tetragonal Fe<sub>2</sub>CoNi in P4/mmm
functional: r2SCAN meta-GGA
remark: doubtful: it includes the strain energy of another functional's geometry
formation energy: -0.09 eV/atom

W2Se3S in Cm, +1.5% biaxial strain in the (100) plane
functional: GFN1-xTB (tight binding)
remark: doubtful
average electron effective mass: 0.72 m0

orthorhombic Pb<sub>2</sub>ZrSnO<sub>6</sub> in Fmm2
functional: GGA-PBE
V/N: 14.5 Å³/atom

monoclinic Hf<sub>2</sub>SiC<sub>3</sub> in Cm
functional: r2SCAN meta-GGA
remark: doubtful: it includes the strain energy of another functional's geometry
formation energy: 0.28 eV/atom

Cd7ZnSe8 in P3m1
functional: PET-OMat-S (machine-learned potential)
remark: without LO-TO splitting
highest phonon wavenumber at q = 0 (without LO–TO splitting): 206 cm^-1

orthorhombic YLiTi<sub>2</sub>O<sub>6</sub> in Pmn2<sub>1</sub>
functional: SevenNet-0 (machine-learned potential)
formation energy: -3.09 eV/atom

wolframite-type ZnWO<sub>4</sub>, -1.5% uniaxial strain along [100]
functional: DFT-LDA
V/N: 10.5 Å³/atom
lab value: unstrained ZnWO4 (P2/c): volume = 11.03 Å³/atom (diffraction)

In2GaAlP4 in P3m1
functional: GFN1-xTB (tight binding)
Hill shear modulus: 29.90 GPa
Young's modulus (Voigt–Reuss–Hill average): 78.55 GPa
elastic tensor component C<sub>11</sub>: 110.0 GPa
elastic tensor component C<sub>12</sub>: 49.82 GPa
elastic tensor component C<sub>13</sub>: 42.73 GPa
elastic tensor component C<sub>33</sub>: 143.4 GPa